Calculated properties

Task: estimate the DFT (PBE) result for zinc-blende beryllium oxide.
Answer: volume per atom 7.0 Å3/atom
As measured, BeO (P63mc) has a volume of 6.90 Å³/atom (diffraction).

Q: What does optB88-vdW give for ordered HfS1.5Se0.5 (P3m1, trigonal) (P = 2 GPa)?
A: The computed E_g is 0.44 eV.